First-principles data

PET-OMat-S (machine-learned potential) run on yttrium cadmium selenide (YCd7Se8) in Fmm2, #42, close pair finished: pair interaction energy (negative = attractive) = 0.469 eV
r2SCAN+D3(BJ) run on Bi3Sb3S2Te7 in P1, #1, substitutional As impurity at the Te site (As_Te) (site 1 of 7), 1 in 14 (remark: doubtful: it includes the strain energy of another functional's geometry) finished: substitutional energy = 1.04 eV
WC run on TaNO in C2/m, Bi substituting for Ta (next to 4 N and 2 O), 1 in 16 finished: computed largest energy gap near the Fermi level = 1.347 eV, computed HOMO-LUMO gap = 1.347 eV [observed: undoped TaNO (C2/m): optical gap = 2.15 eV (roughly, at an unstated temperature)]
PBEsol0+SOC run on In6GaAs5Sb2 in Cm, #8, substitutional Al impurity at the In site (Al_In) (site 1 of 6), 1 in 18 finished: computed largest energy gap near the Fermi level = 0.935 eV, computed HOMO-LUMO gap = 0.935 eV
DFT (PBEsol) run on intermetallic Sc3Pt4In in R-3m, #166, neutral Sc vacancy (V_Sc) (14-fold site), 32-atom cell finished: electronic density of states near the Fermi level (within about 0.4 eV) = 0.508 states/eV per atom
SevenNet-l3i5 (machine-learned potential) run on hafnium zirconium nickel antimonide (HfZrNi12Sb2) in I4/mmm, #139 finished: modulus of rigidity (Hill average) = 61.16 GPa, VRH Young's modulus = 165.9 GPa, ω_max(Γ) of the simulation cell = 251.3 cm⁻¹, excess enthalpy over a mechanical mixture of P4/mmm HfNi6Sb and P4/mmm ZrNi6Sb = -1.187 meV per atom, ν (Hill average) = 0.357, polycrystalline P-wave velocity = 5.297 km/s
MS-PBEl run on intermetallic Mg2ScPd in Cmcm, #63, substitutional Ta impurity at the Sc site (Ta_Sc), 1 in 6 finished: substitutional energy = 2.34 eV
r2SCAN+SOC run on intermetallic Ti5Pd3 in P4/mmm, #123, neutral Pd vacancy (V_Pd) (site 2 of 2), 32-atom cell, Ti-rich finished: formation energy E_f = 1.29 eV
PBEsol+DMFT run on TiAg2Al in P4/mmm finished: computed band gap = 0.00 eV
DFT-LDA run on Sr2NiO3Cl, slab model of the (100) surface, about 8 Å thick, with Mn for the outermost Ni finished: magnetic moment per atom = 0.35 μB per atom
MS0 run on lead tin selenide (Pb5Sn2Se7) in C2/m, #12, (001) slab, 9.5 Å film (remark: doubtful: it includes the strain energy of another functional's geometry) finished: γ_surf = 0.24 J m-2
DFT (r2SCAN) run on cobalt platinum telluride (Co2PtTe6) in P-31m, #162 finished: ΔE_f = -0.26 eV per atom